Calculated properties

Within PET-OMat-S (machine-learned potential), Fe1 Ni4 Pd2 Pt1 (P4mm) (remark: without LO-TO splitting) is found to have a top optical phonon of 256 cm-1. Cl1 Hg2 I1 (I4mm) (+2% axial strain in the [110] direction) was studied in r²SCAN+D3(BJ) (remark: without LO-TO splitting), where its top optical phonon equals 250 cm-1. ThVB4 (Cmmm) was studied in PET-MAD-S 1.6 (machine-learned potential) (remark: without LO-TO splitting), where its top optical phonon equals 916 cm-1. delta-titanium nitride (-4.5% (001) biaxial strain, out-of-plane dimension fixed) was studied in LDA (remark: without LO-TO splitting), where its top optical phonon equals 706 cm-1. Mg2SiO4 (P-3m1) (+1.5% biaxial strain in the (10-10) plane) was studied in PBEsol (remark: without LO-TO splitting), where its top optical phonon equals 932 cm-1. In experiments on unstrained Mg2SiO4 (spinel, Fd-3m), the highest zone-centre phonon is 837 cm⁻¹ (powder, micro-Raman). Within PBE, RbLi6BiO6 (R-3m) (remark: without LO-TO splitting) is found to have a top optical phonon of 540 cm-1. Within r²SCAN, Ga3 In1 Sb4 (Amm2) (remark: without LO-TO splitting) is found to have a top optical phonon of 212 cm-1. Within LDA, a sheet of SnS2 (+3% biaxial strain in its plane) (remark: without LO-TO splitting) is found to have a top optical phonon of 339 cm-1. Within SevenNet-0 (machine-learned potential), iron vanadate (FeVO4) (Cmmm) (remark: without LO-TO splitting) is found to have a top optical phonon of 711 cm-1. Within PET-MAD-S 1.6 (machine-learned potential), YAl3Sb4 (Pmm2) (remark: without LO-TO splitting) is found to have a top optical phonon of 351 cm-1. Mo1 S8 W3 (P-6m2) (uniaxial strain ∥ [1-100]: +1%, transverse dimensions constant) was studied in GFN1-xTB (tight binding) (remark: without LO-TO splitting), where its top optical phonon equals 447 cm-1. Within PET-OMAD-S (machine-learned potential), alumina (Al2O3) (R3m) ((0001)-plane biaxial strain: -1%) (remark: without LO-TO splitting) is found to have a top optical phonon of 909 cm-1. Measurements on unstrained Al2O3 (corundum, R-3c) find a highest zone-centre phonon of 751 cm⁻¹ (ceramic, Raman backscattering). YScN2 (P4/mmm) (-4.5% uniaxial strain along [100]) was studied in PBEsol (remark: without LO-TO splitting), where its top optical phonon equals 519 cm-1. Al2 C1 Th1 (R-3m) was studied in PBEsol (remark: doubtful: it relaxed to a cell whose proportions differ from the given one's by over 8%; without LO-TO splitting), where its top optical phonon equals 1041 cm-1. Within GFN1-xTB (tight binding), As1 Ga2 P1 (Pmn21) ((001)-plane biaxial strain: +2%) (remark: without LO-TO splitting) is found to have a top optical phonon of 310 cm-1. Ge1 Si2 Sn1 (P3m1) was studied in PBEsol (remark: without LO-TO splitting), where its top optical phonon equals 430 cm-1. Within PET-OMAD-S (machine-learned potential), Pb1 Pt1 Se1 Te1 (P4/mmm) (remark: without LO-TO splitting) is found to have a top optical phonon of 173 cm-1. Within PBEsol, rock-salt calcium selenide (-1.2% axial strain in the [111] direction) (remark: without LO-TO splitting) is found to have a top optical phonon of 184 cm-1. In experiments on unstrained CaSe (Fm-3m), the highest zone-centre phonon is 168 cm⁻¹ (single crystal, infrared reflection). Ga2Al2P3As (Pm) (+3.6% biaxial strain in the (100) plane) was studied in PBEsol (remark: without LO-TO splitting), where its top optical phonon equals 401 cm-1. Within PBEsol, Al1 As2 In2 Sb1 (P3m1) (P = 4 GPa) (remark: without LO-TO splitting) is found to have a top optical phonon of 361 cm-1. Within r²SCAN+rVV10, Pt1 S3 Se1 Sn1 (P3m1) ((0001)-plane biaxial strain: -2.4%) (remark: without LO-TO splitting) is found to have a top optical phonon of 360 cm-1. Within PBEsol, tetragonal BaTiO3 (P4mm) (remark: without LO-TO splitting) is found to have a top optical phonon of 525 cm-1. In the lab, it shows a highest zone-centre phonon of 519 cm⁻¹ (polycrystal, Raman). C4 Si3 Zr1 (P3m1) was studied in PET-MAD-S 1.6 (machine-learned potential) (remark: without LO-TO splitting), where its top optical phonon equals 925 cm-1. Within WC, CaCd2As2 (P-3m1) (+3% biaxial strain in the (0001) plane, other dimensions held) (remark: without LO-TO splitting) is found to have a top optical phonon of 180 cm-1.